Computed values

r²SCAN+D3(BJ) predicts that Sb2Se2Te [R3m, No. 160] (uniaxially strained by +2.4% along [1-100]) has a lattice constant a of 4.181 Å, a lattice constant c of 29.25 Å, a density of 6.042 g/cm³, a mean distance to the nearest neighbour of 2.893 Å, a shortest distance from Te to its first shell of neighbours of 2.962 Å and a longest distance from Te to its first shell of neighbours of 2.967 Å. Experimentally, unstrained Sb2Se2Te (R3m) has a = 4.112, c = 29.495 Å (diffraction).

evGW0@r²SCAN predicts that Sn2TiO4 [P-3m1, No. 164] has a computed smallest direct gap of 3.132 eV. As measured, Sn2TiO4 (P42/mbc) has a band gap of 1.5 eV (powder, surface photovoltage spectroscopy).

r²SCAN+D3(BJ)-ATM gives Li2HgSiS3Se [Cm] (remark: without LO-TO splitting) a top optical phonon of 528 cm-1.

r²SCAN+rVV10 gives SrSiO3 [Pm-3m, No. 221] (uniaxially strained by +3% along [110]) an energy relative to the unstrained cell of 10.60 meV/atom and a uniaxial stress, positive in tension of 11.41 GPa.

r²SCAN+D3(BJ) gives zinc-blende MgSe [F-43m, No. 216] ((001) biaxial strain, ε = -1.5%) a lowest optical phonon at the zone centre (negative if imaginary) of 280.8 cm⁻¹, a mean electronic relative permittivity of 4.252, a long-wavelength refractive index (mean over directions) of 2.062 and a birefringence (extraordinary less ordinary index) of 0.007. In experiments on unstrained MgSe (phase not stated), the refractive index is 2.42 (at 589 nm). In experiments on unstrained MgSe (rock-salt, Fm-3m), the electronic permittivity is 5.95.

GW (G0W0 from r²SCAN) gives SiP [R-3m, No. 166] a computed band gap of 1.20 eV. As measured, SiP (Cmc21) has a band gap of 1.71 eV.

PET-OMAD-S (machine-learned potential) gives InGa2Al3As4Sb2 [Cm, No. 8] (uniaxially strained by +3% along [100], zero transverse strain) a lowest optical phonon at the zone centre (negative if imaginary) of 39.18 cm⁻¹.

r2SCAN gives TaWPt6 [P-6m2, No. 187] an energy of formation of -0.49 eV/atom.